crystal & symmetry & case & functional & remark & result & measured \\
\hline
monoclinic ordered SnS$_{0.5}$Se$_{1.5}$ & C2, No. 5 & - & DFT (PBEsol) & - & cell volume per atom 30 A^3/atom & - \\
paraelectric LiTaO$_{3}$ & - & +4.5% (0001) biaxial strain, out-of-plane dimension fixed & HSE06@PBE & - & computed lowest direct bandgap 4.931 eV & unstrained LiTaO3 (R3c): smallest direct gap 4.9 eV (298 K) \\
tetragonal intermetallic RuNi & P4/mmm, No. 123 & uniaxial [100] strain of +3%, laterally clamped & DFT-LDA & - & minimum optical phonon frequency ω$_{min}$ at the Γ point (imaginary modes negative) 167.4 cm^-1 & - \\
TaPtS$_{3}$Se & - & 2D sheet, strained -1% along both in-plane axes & r2SCAN meta-GGA & doubtful & vacuum work function 5.0 eV & - \\
monoclinic gold indium antimonide Au$_{2}$InSb & P2$_{1}$/m, No. 11 & lattice parameters set to Ni$_{2}$InSb values & DFT (PBEsol) & - & computed electronic band gap 0.0 eV & - \\
rhombohedral perovskite LaGaO$_{3}$ & - & uniaxial [0001] strain of +1.5%, laterally clamped & DFT-LDA & - & computed electronic band gap 3.1 eV & unstrained LaGaO3 (orthorhombic perovskite, Pnma): band gap 4.4 eV \\
trigonal ordered Cd$_{0.25}$Hg$_{0.25}$Zn$_{0.5}$S & P3m1, No. 156 & - & r2SCAN meta-GGA & - & cell volume per atom 23 A^3/atom & - \\
orthorhombic ordered Na$_{0.5}$Li$_{0.5}$TaO$_{3}$ & Cmmm, No. 65 & - & HSE06@PBE & - & computed electronic band gap 4.1 eV & - \\
Cd2SeTe & P-4m2 & - & Stillinger-Weber (force field) & - & isotropic shear modulus μ (Hill approximation) 24.34 GPa; Hill-averaged Young's modulus 62.36 GPa; elastic modulus C$_{11}$ 80.79 GPa; elastic modulus C$_{12}$ 25.84 GPa; elastic modulus C$_{13}$ 34.88 GPa; elastic modulus C$_{33}$ 73.92 GPa & - \\
monoclinic yttrium niobium oxide YNbO$_{4}$ & P2$_{1}$, No. 4 & -2% (001) biaxial strain & HSE06@PBE & - & computed electronic band gap 4.7 eV & YNbO4 (C2/c): optical gap 4.4 eV (at an unstated temperature, from Tauc plots of transmittance, on a single crystal) \\
monoclinic tin zinc oxide SnZn$_{3}$O$_{4}$ & C2/m, No. 12 & - & DFT-LDA & - & computed electronic band gap 0.8 eV & - \\
orthorhombic CaIrS$_{2}$O & Cmcm, No. 63 & under an applied pressure of 2.5 GPa & DFT (PBE) & - & cell volume per atom 16 A^3/atom & - \\
tetragonal RbH$_{8}$InN$_{4}$ & P4/n, No. 85 & - & DFT (PBEsol) & - & computed electronic band gap 2.4 eV & - \\
ScPb2SbS6 & Fm-3m & on the lattice of ScPb2AsS6 & DFT (PBEsol) & - & mean NN distance 2.589 Å; Sb-site bond length averaged over the 6 nearest neighbours 2.388 Å & - \\
MoTiCN & P4/mmm & - & DFT-LDA & - & E$_{f}$ -0.9 eV per atom & - \\
rhombohedral nickel sulfide NiS & R3m, No. 160 & lattice parameters set to NiSe values & optB86b-vdW & - & computed electronic band gap 0.0 eV & unstrained NiS (hexagonal NiAs-type, low-temperature phase, P63/mmc): band gap 0.15 eV (single crystal, optical reflectivity) \\
ordered MoS$_{0.5}$Se$_{1.5}$ & - & 2D sheet, uniaxial Δa/a$_{0}$ = +3.2%, with a the shortest lattice vector & DFT-LDA & - & computed electronic band gap 1.5 eV & - \\
rhombohedral ordered Ga$_{0.2}$Al$_{0.8}$P$_{0.8}$As$_{0.2}$ & R3m, No. 160 & under an applied pressure of 2 GPa & HSE06+D3(BJ) & - & computed lowest direct bandgap 2.830 eV & - \\
monoclinic zirconium titanium nitride ZrTi$_{5}$N$_{6}$ & C2/m, No. 12 & uniaxial strain ∥ [010]: +2.4% & DFT (PBEsol) & - & distance from zirconium to the furthest atom in its first coordination sphere 2.202 Å; mean lateral strain ε$_{lat}$ -0.591 % & - \\
monoclinic LiCrSi$_{2}$O$_{6}$ & C2/c, No. 15 & FM ordering & r²SCAN+rVV10 & - & cell volume per atom 10 A^3/atom & LiCrSi2O6 (C2/c): volume 10.15 Å³/atom (335 K, diffraction) \\
monoclinic zinc hafnium tin oxide Zn$_{2}$HfSnO$_{6}$ & P2$_{1}$/c, No. 14 & +1.5% (010) biaxial strain & MACE-MPA-0 (machine-learned potential) & - & strain energy 4.899 meV per atom; ⟨σ$_{∥}$⟩ (tension positive) 4.472 GPa & - \\
BP & - & 2D sheet & DFT (PBEsol) & - & minimum optical phonon frequency ω$_{min}$ at the Γ point (imaginary modes negative) 302.4 cm^-1 & - \\
cubic intermetallic LiMgPdSn & F-43m, No. 216 & - & vdW-DF-cx & - & incompressibility 75 GPa & - \\
trigonal In$_{5}$AlN$_{5}$P & P3m1, No. 156 & - & r2SCAN meta-GGA & - & computed electronic band gap 0.0 eV & - \\
rhombohedral strontium cadmium fluoride SrCdF$_{4}$ & R-3m, No. 166 & under an applied pressure of 4 GPa & DFT (PBEsol) & - & cell volume per atom 14 A^3/atom & - \\
cubic vanadium carbide V$_{4}$C & Pm-3m, No. 221 & - & MACE-MPA-0 (machine-learned potential) & - & E$_{f}$ -0.1 eV per atom & - \\
As$_{2}$Te$_{3}$ & - & 2D sheet, strained +2.4% along both in-plane axes & WC & - & valence band maximum below the vacuum level 4.8 eV & - \\
rhombohedral Pb$_{5}$C$_{3}$Ge$_{2}$ & R3m, No. 160 & - & PET-OMat-S (machine-learned potential) & - & minimum optical phonon frequency ω$_{min}$ at the Γ point (imaginary modes negative) 12.90 cm^-1 & - \\
Sn2GeSi3N8 & Pm & +0.75% biaxial strain in the (001) plane & DFT (PBEsol) & doubtful & orientationally averaged effective hole mass (harmonic average) 1.656 m_0 & - \\
monoclinic tantalum platinum nickel silicide Ta$_{2}$PtNiSi$_{2}$ & P2$_{1}$/m, No. 11 & - & DFT (PBEsol) & - & cell volume per atom 14 A^3/atom & - \\
HfSnS2Se2 & - & sheet & DFT (PBEsol) & - & vacuum work function 5.9 eV & - \\
rhombohedral intermetallic CoAl & R-3m, No. 166 & uniaxial [11-20] strain of +1.5%, laterally clamped & DFT-LDA & - & DOS near E$_{F}$ (about ±0.2 eV) 0.976 states/eV per atom; average electron speed at the Fermi level 3.283 10⁵ m/s; spin polarization near E$_{F}$ -18.16 %; highest spin magnetic moment among all atomic sites 0.543 μB & - \\